Simulation summary

* SnIBr2 (C2/m): r2SCANh calculated direct gap Eg,dir 3.068 eV
* InAlPAs (P3m1), in the InAlPSb lattice: DFT (PBEsol) C44 27.16 GPa, νH 0.182, longitudinal sound velocity vl (polycrystalline) 4.618 km/s, speed of sound (shear waves, polycrystal) 2.879 km/s, Debye temperature from elastic constants 315.1 K
* thallium antimony telluride (R-3m), pressurized to 3 GPa: mBEEF mean atomic volume 31 Å3/atom; vs observed: TlSbTe2 (R-3m) at ambient pressure: volume = 32.93 Å³/atom (diffraction)
* ordered In0.4Ga0.6As (Imm2), +3% biaxial strain parallel to (001): hybrid DFT (HSE06) calculated band gap Eg 0.4 eV; vs observed: In0.4Ga0.6As (alloy, F-43m): band gap = 0.9 eV (polycrystal, direct, n-type, extrapolated to 0 K, optical absorption)
* LaGaWO6 (P312): GAM calculated direct gap Eg,dir 2.846 eV
* TaMoCo (P3m1): EAM (force field) lowest optical phonon frequency at Γ (imaginary shown as negative) 39.52 1/cm
* lead scandium niobate (C2/m): DFT (LDA) (remark: doubtful: it includes the strain energy of another functional's geometry) heat of formation -2.6 eV per atom
* SrLa2ZrO6 (R-3): SevenNet-l3i5 (machine-learned potential) C44 42.96 GPa, νH 0.272, longitudinal sound velocity vl (polycrystalline) 5.324 km/s, speed of sound (shear waves, polycrystal) 2.979 km/s, Debye temperature from elastic constants 387.5 K